## Zr2ZnN (Cmcm, #63)
r2SCAN results
bulk modulus K: 150 GPa

## D019 YAl3
r2SCAN results
E_surf for the lowest-energy termination of the most easily formed face: 1.16 J m⁻²
work function Φ for the most stable facet and termination: 3.31 eV

## Ca4Al6O12Se (I-43m, #217)
r2SCAN results
crystal density: 2.64 g cm⁻³
formation energy with respect to competing phases: 5 meV per atom
E_coh: 6.13 eV per atom

## scheelite-type BaMoO4 (I41/a), neutral O vacancy, O-rich
r2SCAN results
energy of formation: 5.26 eV

## Ba2MgAs2 (Ibam, #72), elements: metals
r2SCAN results
remark: another defect is cheaper
minimum site-exchange energy of two unlike atoms: 2.89 eV

## C49 TiSi2 (Cmcm, #63)
the RPA on formation and cohesion (on r2SCAN's orbitals) results
remark: from hcp Ti
formation energy from exact exchange plus RPA correlation (EXX+RPA): -0.47 eV per atom
experiment: TiSi2 (Fddd): formation enthalpy = -160 kJ/mol (mass spectrometry)

## orthorhombic BeSiN2 (Pna21, #33)
HSE06+D3 results
calculated Eg^dir: 6.65 eV
crystal density: 3.34 g cm⁻³
experiment: density = 3.24 g/cm³ (298 K, X-ray)

## RbNd2AgS4 (Cmcm, #63)
r2SCAN+rVV10 results
lowest hole effective mass in any crystal direction: 0.41 m_e
maximum eigenvalue of the hole effective-mass tensor: 3.59 m_e
energy separation between the VBM and the opposite-spin valence band edge: 0.00 eV
energy separation between the highest and second-highest valence bands at the VBM k-point: 0.15 eV

## La6Pb3N2 (I4/mmm, #139), neutral N-site vacancy, under nitrogen-rich conditions
r2SCAN results
energy of formation: 3.17 eV

## NiSnSe (P213, #198)
r2SCAN results
volume: 18.6 Å³ per atom

## Co2P2O7 (P21/c, #14), (011) surface plane
r2SCAN+U+rVV10 results
remark: perhaps lowered by a distortion
surface energy γ: 0.88 J m⁻²

## Nb9VO25 (I-4)
G0W0@r2SCAN (with r2SCAN's spin-orbit coupling added) results
calculated smallest direct gap from G0W0 with spin-orbit coupling: 3.89 eV
calculated energy difference between the lowest direct and fundamental quasiparticle gaps (G₀W₀ including spin–orbit coupling): 0.25 eV